DFT results

Compound	Symmetry	Case	Method	Remark	Result	experiment
MgCN2	R-3m	Ga on the Mg site, 12.5% Ga	r²SCAN	-	a 3.264 Å; lattice parameter c 14.16 Å; average distance from the dopant site to its 6 nearest neighbors 2.209 Å; relative change in volume per atom 0.221 %	-
layered hexagonal MoMgN2	-	-	r²SCAN	-	a 2.911 Å; lattice parameter c 10.52 Å; theoretical density 6.379 g/cc; average nearest-neighbor distance 2.127 Å; mean interatomic distance between molybdenum and its 6 nearest neighbouring atoms 2.120 Å	a = 2.924 Å (powder XRD)
Ge6S3Se2Te	Cm	Al substituting for Ge (next to 4 S, 1 Se and 1 Te), 5.56% Al	GGA-PBEsol	-	a 12.70 Å; length of lattice vector b 3.869 Å; lattice parameter c 11.22 Å; average distance from the dopant site to its 6 nearest neighbors 2.579 Å; relative change in volume per atom -1.196 %	-
Zn5NbHf4	P4/mmm	-	r²SCAN	-	a 3.323 Å; lattice parameter c 15.68 Å; theoretical density 10.87 g/cc; average nearest-neighbor distance 2.817 Å; smallest interatomic separation 2.764 Å	-
scheelite-type VScO4	-	Ru on the Sc site, 1 in 10	r²SCAN	-	a 4.839 Å; lattice parameter c 10.70 Å; average distance from the dopant site to its 8 nearest neighbors 2.255 Å; relative change in volume per atom 0.161 %	-
MgHgI2	P63/mmc	Cl substituting for I, 25% Cl	HSE	-	a 4.050 Å; lattice parameter c 24.14 Å; average distance from the dopant site to its 3 nearest neighbors 2.634 Å; relative change in volume per atom -7.477 %	-
Cd2Ge2P3As	C2	C substituting for As, 1 in 4	r²SCAN	-	a 12.25 Å; length of lattice vector b 5.742 Å; lattice parameter c 5.760 Å; average distance from the dopant site to its 4 nearest neighbors 2.124 Å; relative change in volume per atom -3.639 %	-
Fe4Mn3	R3m	Ru on the Fe site (site 1 of 4), 6.25% Ru	r²SCAN	not the ground state	a 2.667 Å; lattice parameter c 45.96 Å; average distance from the dopant site to its 12 nearest neighbors 2.657 Å; relative change in volume per atom 5.435 %	-
PdNi2S4	I41/amd	Co substituting for Ni, 1 in 8	GGA-PBEsol	-	a 6.732 Å; lattice parameter c 9.522 Å; average distance from the dopant site to its 6 nearest neighbors 2.221 Å; relative change in volume per atom -0.508 %	-
PdMoTiZr	F-43m	-	r²SCAN	-	a 6.463 Å; theoretical density 8.401 g/cc; average nearest-neighbor distance 2.799 Å; smallest interatomic separation 2.799 Å	-
In3Y9N2	P-3m1	Sn on the In site (site 2 of 2), 1 in 6	r²SCAN	-	a 6.836 Å; lattice parameter c 8.392 Å; average distance from the dopant site to its 12 nearest neighbors 3.421 Å; relative change in volume per atom -0.179 %	-
Nb2CN	P6_3/mmc	B on the C site, 1 in 8	r²SCAN	-	a 3.138 Å; lattice parameter c 10.59 Å; average distance from the dopant site to its 6 nearest neighbors 2.306 Å; relative change in volume per atom 0.648 %	-